Computed values

[r²SCAN] ordered Si0.875Ge0.125 (No. 215): bulk modulus B = 95 GPa
[revPBE] Ni (nickel): bulk modulus B = 182 GPa; vs experiment: bulk modulus 177 GPa (fcc)
[optB88-vdW] BiSbTe3 (No. 11): bulk modulus B = 29 GPa
[PET-OMat-S (machine-learned potential)] Mg2Zn3S4Se (No. 160): bulk modulus B = 59 GPa
[SevenNet-l3i5 (machine-learned potential)] As2TaNb3Ge4Sb2 (No. 107): bulk modulus B = 152 GPa
[PET-OMat-S (machine-learned potential)] HfNbSi2 (No. 166): bulk modulus B = 130 GPa
[MACE-MPA-0 (machine-learned potential)] CdCuSSe (No. 25): bulk modulus B = 54 GPa
[LDA] TlGeI3 (Pm-3m): bulk modulus B = 27 GPa
[GFN1-xTB (tight binding)] ordered Sn0.8Si0.2 (No. 166): bulk modulus B = 58 GPa
[PET-OMat-S (machine-learned potential)] Ni5Se8 (No. 12): bulk modulus B = 66 GPa
[PET-OMat-S (machine-learned potential)] Ni3In3Sn2 (No. 6): bulk modulus B = 71 GPa
[PET-OMat-S (machine-learned potential)] Hg3Se2Te (No. 156): bulk modulus B = 37 GPa
[LDA] Pd (palladium): bulk modulus B = 227 GPa; vs experiment: bulk modulus 180 GPa (fcc)
[SevenNet-l3i5 (machine-learned potential)] MnFePtNi (Pmmm): bulk modulus B = 157 GPa
[PET-MAD-S 1.6 (machine-learned potential)] TiWCB (No. 160): bulk modulus B = 246 GPa
[GGA-PBE] simple cubic bismuth: bulk modulus B = 47 GPa; vs experiment: Bi (R-3m): bulk modulus 31.5 GPa (298 K, isothermal)
[PET-OMat-S (machine-learned potential)] Ga3Al2Sb3Bi2 (No. 160): bulk modulus B = 40 GPa
[RPBE] rock-salt HfN (Fm-3m): bulk modulus B = 258 GPa; vs experiment: bulk modulus 260 GPa
[PET-OMat-S (machine-learned potential)] NbSi4C5 (R3m): bulk modulus B = 197 GPa
[MACE-MPA-0 (machine-learned potential)] Ba2ZrFeO6 (Fm-3m): bulk modulus B = 116 GPa
[GGA-PBEsol] Al3As2Sb (No. 119): bulk modulus B = 65 GPa
[SevenNet-l3i5 (machine-learned potential)] ZrV3Si8 (No. 21): bulk modulus B = 161 GPa
[r²SCAN] WSe3 (tungsten triselenide) (No. 221): bulk modulus B = 83 GPa
[PET-OMat-S (machine-learned potential)] YCd4BiO4 (No. 123): bulk modulus B = 67 GPa